DFT results

Task: estimate the DFT (PBEsol) result for AlCuAgPt (space group No. 47) (P = 3 GPa).
Answer: lattice parameter a 3.568 Å, lattice parameter b 3.845 Å, c 4.065 Å, crystallographic density Dx 11.72 g/cc, mean NN distance 2.623 Å and d_min(Cu–first shell) 2.623 Å

Q: What does DFT (LDA) give for Si2N2O (space group No. 36) (-2% uniaxial strain parallel to [100])?
A: The lattice parameter a is 8.709 Å, the lattice parameter b is 5.527 Å, the c is 4.856 Å, the crystallographic density Dx is 2.847 g/cc, the mean NN distance is 1.657 Å and the d_min(Si–first shell) is 1.618 Å.
Experimentally, Si2N2O (Cmc21) has a = 8.872, b = 5.492, c = 4.849 Å (diffraction, on the paper's own axes). Experimentally, unstrained Si2N2O (Cmc21) has a density of 2.8 g/cm³ (theoretical (fully dense) density).

Q: What does DFT (PBE) give for B27 TiSi?
A: The lattice parameter a is 6.531 Å, the lattice parameter b is 3.648 Å, the c is 5.007 Å, the crystallographic density Dx is 4.229 g/cc, the mean NN distance is 2.487 Å and the d_min(Ti–first shell) is 2.567 Å.
Measurements on it find a = 6.55, b = 3.64, c = 4.99 Å (published cell of synthetic TiSi, on the paper's own axes) and a density of 4.34 g/cm³ (FeB type).

Q: What does DFT (LDA) give for TiZrBa2O6 (space group No. 123) (-1% uniaxial strain parallel to [110])?
A: The lattice parameter a is 4.050 Å, the c is 8.075 Å, the crystallographic density Dx is 6.390 g/cc, the mean NN distance is 2.150 Å, the d_min(Zr–first shell) is 2.025 Å and the first-shell Zr bond distance (max.) is 2.114 Å.

Q: What does DFT (PBEsol) give for Nb2AsP (space group No. 44) (+1.5% uniaxial strain parallel to [010])?
A: The lattice parameter a is 3.337 Å, the lattice parameter b is 3.454 Å, the c is 11.38 Å, the crystallographic density Dx is 7.383 g/cc, the mean NN distance is 2.543 Å and the d_min(Nb–first shell) is 2.512 Å.

Task: estimate the DFT (PBE) result for GaAlP2 (space group Pmc21).
Answer: lattice parameter a 3.886 Å, lattice parameter b 6.722 Å, c 6.389 Å, crystallographic density Dx 3.157 g/cc, mean NN distance 2.379 Å and d_min(Ga–first shell) 2.383 Å

Q: What does DFT (PBE) give for tetragonal WSi2?
A: The lattice parameter a is 3.229 Å, the c is 7.869 Å, the crystallographic density Dx is 9.714 g/cc and the mean NN distance is 2.613 Å.
Experiment gives it a = 3.212, c = 7.88 Å (tetragonal) and a density of 9870 kg/m³ (C11b).

Task: estimate the DFT (PBE) result for TiSi2C3 (space group No. 156).
Answer: lattice parameter a 3.165 Å, c 15.73 Å, crystallographic density Dx 3.407 g/cc, mean NN distance 1.925 Å, d_min(C–first shell) 1.870 Å and first-shell C bond distance (max.) 2.094 Å

Q: What does DFT (PBEsol) give for 4H-SiC (space group No. 186) (-3% uniaxial strain parallel to [0001])?
A: The lattice parameter a is 3.088 Å, the c is 9.774 Å, the crystallographic density Dx is 3.300 g/cc, the mean NN distance is 1.856 Å, the d_min(Si–first shell) is 1.854 Å and the first-shell Si bond distance (max.) is 1.879 Å.
As measured, unstrained SiC (4H, P63mc) has a = 3.073, c = 10.053 Å (300 K, X-ray diffraction) and a density of 3.2 g/cm³.

Task: estimate the DFT (PBE) result for Rh4TaScLi2 (space group No. 166).
Answer: lattice parameter a 4.364 Å, c 21.30 Å, crystallographic density Dx 9.236 g/cc and mean NN distance 2.623 Å

Task: estimate the DFT (PBE) result for SiGe7 (space group Amm2) (+2% uniaxial strain along [010]).
Answer: lattice parameter a 4.051 Å, lattice parameter b 8.271 Å, c 11.36 Å, crystallographic density Dx 4.682 g/cc, mean NN distance 2.477 Å and d_min(Ge–first shell) 2.462 Å

Q: What does DFT (PBE) give for TaWC (space group C2/m)?
A: The lattice parameter a is 10.96 Å, the lattice parameter b is 3.092 Å, the c is 5.377 Å, the crystallographic density Dx is 15.72 g/cc, the mean NN distance is 2.143 Å and the ∠(a, c) of the conventional cell is 119.1 °.